Ca3Cu2FeO6 [P4/mmm], +1.5% biaxial strain in the (001) plane, other dimensions held | DFT (PBEsol) | mean nearest-neighbor separation 2.071 angstrom | distance from copper to the closest atom in its first coordination shell 1.940 angstrom | maximum first-shell Cu–neighbour separation r_max 1.940 angstrom
Sc2HfO5 [Cmc2_1], -3.6% uniaxial strain along [100] | DFT (PBEsol) | maximum first-shell O–neighbour separation r_max 2.288 angstrom | average strain perpendicular to the loading direction 1.191 %
Nb3TaCo12 [P4/mmm] | WC | density of states within about 0.4 eV of the Fermi energy 1.086 states/eV per atom
Ba2ZrTiO6 [Fm-3m], +1% uniaxial strain along [001] | DFT-LDA | V/N 13.3 Å^3/atom
CuPt-ordered In2PAs [R3m], +1% biaxial strain in the (0001) plane | MACE-MPA-0 (machine-learned potential) | total energy per atom referenced to zero strain 2.027 meV/atom | average of the two in-plane principal stresses (tension taken as positive) 1.143 GPa
Co2HfV2 [I4/mmm] | DFT (PBE) | density of states within about 0.2 eV of the Fermi energy 0.844 states/eV per atom
HgZnS2 [Cm] | DFT (PBE) | calculated band gap Eg 0.48 eV
antiperovskite Co3InN, -2% uniaxial strain along [111] | RPBE | magnetization M 0.59 μ_B/atom
MoAl3 [P4/mmm] | PET-OMat-S (machine-learned potential) | V/N 16.0 Å^3/atom; vs measured: MoAl3 (Cm): volume = 15.11 Å³/atom (diffraction)
CaPbZr2O6 [Pmm2] | DFT-LDA | frequency of the lowest Γ-point optical mode (negative values denote imaginary frequencies) 32.74 cm^-1 | average ε∞ 5.193 | polarization-averaged long-wavelength refractive index 2.279
Ni2GeTi [Pmmn] | DFT (PBEsol) | density of states within about 0.2 eV of the Fermi energy 0.525 states/eV per atom
orthorhombic magnesium silicon nitride [Pna2_1] | mBJ | me* 0.38 m0